Simulation summary

When tetragonal MgPt5Al2 (space group I4/mmm) is calculated with EAM (force field) (remark: doubtful: it relaxed to a cell whose proportions differ from the given one's by over 8%), the shear modulus (VRH average) is 53.90 GPa, the E_Hill is 149.0 GPa, the elastic modulus C11 is 265.3 GPa, the elastic modulus C12 is 194.3 GPa, the elastic modulus C13 is 184.3 GPa and the elastic modulus C33 is 250.3 GPa. When unstrained Bi2Se2Te (alloy, R-3m) is measured, the band gap is 0.25 eV (ARPES at 10-80 K). We ran DFT-LDA on skippenite (Bi2Se2Te) (uniaxial strain ε = +2.4% along [0001]) and found that its calculated E_g (direct) is 0.838 eV. When monoclinic AsPTe3 (space group C2/m) is calculated with PET-OMAD-S+D3(BJ) (machine-learned potential), the formation enthalpy is 0.0 eV/atom. When monoclinic RuIrCo4 (space group C2/m) is calculated with HSE06 hybrid DFT (remark: doubtful: the cells may be in different spin or electronic states, so their differences needn't come from the stated change), the magnetization M is 1.9 μB/atom. When rhombohedral Mg2YSbO6 (space group R3) (sheared by +2.4% between the [0001] and [1-100] axes) is calculated with r2SCAN meta-GGA, the electron band mass is 0.46 m_0. We ran r2SCAN meta-GGA on orthorhombic ordered Cd0.5Zn0.5PbO2 (space group Imm2) (at 2.5 GPa) and found that its mean atomic volume is 17 A^3/atom. We ran r2SCAN meta-GGA on Magnéli phase Ti9O17 (+1% (010) biaxial strain) and found that its longest O bond length in the first coordination shell is 2.182 Å and its lattice strain Δd/d_0 of the (010) planes is -0.725 %. When cubic CrMn2Pt (space group Fm-3m) is calculated with MS-B86bl (remark: doubtful), the formation enthalpy is -0.3 eV/atom. When orthorhombic ordered Cs0.5Rb0.5Cu2As (space group Pmm2) is calculated with MACE-MPA-0 (machine-learned potential), the lowest zone-center optical phonon frequency (negative if imaginary) is 41.68 cm^-1. We ran DFT-LDA on Ni2MoTe6 (space group C2/m) (remark: not the ground state; doubtful: the cells may differ in a second way, such as a distortion that only some of them made, so their differences needn't come from the stated change) and found that its DOS near E_F (about ±0.2 eV) is 0.783 states/eV per atom and its maximum site-projected spin moment is 0.000 Bohr magnetons. When monoclinic Sc3AsS3 (space group P2_1/m) is calculated with HSE06 hybrid DFT, the formation enthalpy is -1.9 eV/atom. We ran DFT (PBEsol) on Ba4Hf3S10 (space group I4/mmm) and found that its calculated band gap E_g is 0.5 eV.